Volume, by material and method

Er5Sb3 (Pnma). Measurements give 26.66 Å³/atom (diffraction). Calculations give 26.64 Å³/atom with r2SCAN+rVV10.

PbAs2O4 (P21/c). Experiment gives 16.76 Å³/atom (diffraction). Calculations give 16.44 Å³/atom with r2SCAN+rVV10 and 17.44 Å³/atom with r²SCAN.

Gd8CrTe13Cl (Cmc21). In the lab it is 28.62 Å³/atom (153 K, diffraction). Calculations give 28.87 Å³/atom with r2SCAN+rVV10.

NH4H2PO2 (Cmme). Measurements give 8.51 Å³/atom (diffraction) and 8.55 Å³/atom (173 K, diffraction). Calculations give 9.87 Å³/atom with PBE, 8.17 Å³/atom with r2SCAN+D4 and 8.08 Å³/atom with r2SCAN+rVV10.

CuC5NH5Cl3 (P-1). Experiment gives 12.58 Å³/atom (293 K, diffraction). Calculations give 12.01 Å³/atom with r2SCAN+rVV10.

CsCuS6 (P-1). Measurements give 25.24 Å³/atom (diffraction). Calculations give 24.92 Å³/atom with PBEsol, 28.22 Å³/atom with PBE0 and 22.84 Å³/atom with LDA.

nepheline (NaAlSiO4). Measurements give 13.09 Å³/atom (diffraction). Calculations give 12.57 Å³/atom with r²SCAN and 12.14 Å³/atom with r2SCAN+rVV10.

antiperovskite Sc3PbB. In the lab it is 19.75 Å³/atom (diffraction). Calculations give 20.55 Å³/atom with PBE, 20.38 Å³/atom with r²SCAN and 19.86 Å³/atom with PBEsol.